Calculated properties

Within r²SCAN, the yttrium gallium aluminum nitride YGa2AlN4 (space group Pmm2, orthorhombic) is found to have a computed band-gap energy of 2.0 eV. Al6 N5 P1 (space group P31m, trigonal) was studied in r2SCAN0, where its computed band-gap energy equals 5.5 eV. Within RS-DDH+SOC, bismuth sulfochloride (space group P3m1, trigonal) (using the BiSBr cell parameters) is found to have a computed band-gap energy of 2.0 eV. In experiments on unstrained BiSCl (SbSI type, Pnma), the band gap is 1.89 eV. MgZn3Te4 (space group P-43m) was studied in GGA-PBEsol, where its computed band-gap energy equals 1.3 eV. In experiments on MgZn3Te4 (alloy, F-43m), the band gap is 2.4 eV (UV-vis-NIR transmittance).